DFT results

crystal & space group & system & theory & remark & result & measured \\
\hline
Sc3AlN4 & Cmmm & - & PBE0 & - & calculated Eg^dir 1.938 eV & - \\
In₂GaSe₃ & P-3m1 & constrained to the In₂GaTe₃ lattice & LDA & doubtful & electronic density of states near the Fermi level (within about 0.2 eV) 0.432 states/eV per atom & - \\
NiAs-type CrSb & P63/mmc & +2% uniaxial strain along [11-20] & PBE & - & magnetic moment 1.42 μ_B/atom & - \\
BaFe₂ZrO₆ & P4/mmm & - & rSCAN & - & atomic volume 11.3 Å^3/atom & - \\
beta-quartz germania & - & - & r²SCAN & - & lowest q = 0 optical phonon frequency ν_opt (minus sign if imaginary) -112.5 cm⁻¹; direction-averaged optical dielectric constant 2.602 & GeO2 (P42/mnm): electronic permittivity = 4.1 (in the basal plane) \\
KSn₂Br₅ & I4/mcm & - & r²SCAN & - & lattice constant a 8.407 Å; length of lattice vector c 14.68 Å; crystal density 4.327 g/cm³; ⟨dNN⟩ 2.889 Å & - \\
SiGe₁₁ & P3m1 & +1.5% [11-20] uniaxial strain & PBE & - & E(ε) − E(0) 1.971 meV per atom; σ (uniaxial, tension positive) 1.770 GPa & - \\
Co₂NiSi₆ & Immm & P = 10 GPa & PBE & - & electronic density of states near the Fermi level (within about 0.2 eV) 0.205 states/eV per atom & - \\
BaFe₂PSb & I4mm & - & MACE-MPA-0 (machine-learned potential) & - & elastic modulus C44 55.72 GPa & - \\
Mg₄Zn₃O₇ & R-3m & - & r²SCAN & doubtful: it includes the strain energy of another functional's geometry & formation energy -2.35 eV atom⁻¹ & - \\
ordered CdS₀.₈Se₀.₂ & R3m & P = 6 GPa & MACE-MPA-0 (machine-learned potential) & - & atomic volume 24.5 Å^3/atom & - \\
HfSnS₂Se₂ & P3m1 & (0001) in-plane biaxial strain of +3%, no out-of-plane cell relaxation & GW (G0W0@PBE) & - & calculated Eg^dir 1.986 eV & - \\
Li7TiO6 & R3 & - & PBE & - & electronic density of states near the Fermi level (within about 0.4 eV) 0.369 states/eV per atom & - \\
Bi2Se & P-3m1 & -0.5% biaxial strain in the (0001) plane & rVV10 & - & electronic density of states near the Fermi level (within about 0.4 eV) 0.519 states/eV per atom; E(ε) − E(0) 0.288 meV per atom; mean in-plane normal stress in the tension-positive convention -0.318 GPa & - \\
Na₃SI & R3m & - & PBE & without LO-TO splitting & highest-frequency Γ mode without LO–TO splitting 304 cm⁻¹ & - \\
HfZrC₂O₈ & I-4m2 & - & PBE & doubtful: it includes the strain energy of another functional's geometry & formation energy -2.30 eV atom⁻¹ & - \\
monoclinic hafnia & - & - & r²SCAN & - & atomic volume 11.4 Å^3/atom & volume = 11.53 Å³/atom (diffraction) \\
LiCdN & P2₁/c & - & PBEsol & - & isotropic shear modulus μ (Hill approximation) 32.20 GPa; E_Hill 83.95 GPa; frequency of the highest optical mode at Γ in the computed cell 533.0 cm⁻¹; Poisson's ratio (Voigt–Reuss–Hill average) 0.304; vL (polycrystal) 4.544 km/s; transverse sound velocity vt of the polycrystalline aggregate 2.413 km/s & - \\
ordered Zr₀.₂₅Ti₀.₇₅N & R-3m & -0.8% (0001) biaxial strain & GFN1-xTB (tight binding) & - & E(ε) − E(0) 1.381 meV per atom; mean in-plane normal stress in the tension-positive convention -3.844 GPa & - \\
ScLuAl2O6 & P21/c & - & PBEsol & - & atomic volume 10.9 Å^3/atom & - \\
Pt₂Ni₅ & R-3m & alternating spin-up and spin-down (11-20) planes & PBEsol & - & crystal density 13.54 g/cm³; ⟨dNN⟩ 2.468 Å & - \\
CuGe₂SnO₅ & P3m1 & -0.75% [1-100] uniaxial strain & rev-vdW-DF2 & - & electronic density of states near the Fermi level (within about 0.2 eV) 0.256 states/eV per atom; E(ε) − E(0) 0.325 meV per atom; σ (uniaxial, tension positive) -0.871 GPa & - \\
Ru₂IrCo & P3m1 & +1% (0001) biaxial strain & r²SCAN & - & calculated band gap 0.00 eV & - \\
Li₆CdIn₅ & P3m1 & -0.8% (0001) biaxial strain & PBE & doubtful & electronic density of states near the Fermi level (within about 0.4 eV) 0.142 states/eV per atom & - \\